Within r2SCAN, tetragonal IrSr2O4 (I4/mmm) (remark: doubtful: differences from other cells or methods may come from unequal k-meshes, smearings or other settings) is found to have a maximum local spin moment of 0.514 μB. Experiment gives IrSr2O4 (tetragonal layered perovskite, I41/acd) an ordered moment of 0.36 μB (single crystal, for Ir, single-crystal neutron scattering). A (110)-oriented surface of tetragonal Ti2ZrC3 (I4/mmm) (t_film = 8.9 Å) was studied in PBEsol, where its electron work function equals 4.2 eV.